Simulation summary

RuRh2Pt(100) in I4/mmm, tetragonal, 5.7 Å thick film
functional: r2SCAN+SOC
remark: doubtful: it includes the strain energy of another functional's geometry
surface energy per unit area: 2.69 J/m2

Mo4BSi in P4/mcc, (101) surface, 7.4 Å film
functional: optPBE-vdW
workfunction: 4.47 eV

ScFeSi in P4/nmm, tetragonal
functional: r2SCAN
atomic volume: 15.4 Å3/atom

La2Cu2Ga in Immm, orthorhombic
functional: PBEsol
formation energy: -0.32 eV per atom

Rh2Al2Si in P-3m1
functional: r2SCAN+D3(BJ)-ATM
density of electronic states g(E) within roughly 0.4 eV on either side of the Fermi level: 0.369 states/eV per atom

V2MoS6 in C2/m, monoclinic, freestanding sheet, 1-layer slab
functional: vdW-DF2
workfunction: 5.76 eV

Mo3Al2C in P4132, (001) surface, 3.4 Å film
functional: PBEsol+DMFT
theoretical E_gap: 0.00 eV
measured: bulk Mo3Al2C (P4132): band gap = 0 eV (a metal, no gap)

Lu3ScGe4 in Cm
functional: r2SCAN
atomic volume: 20.5 Å3/atom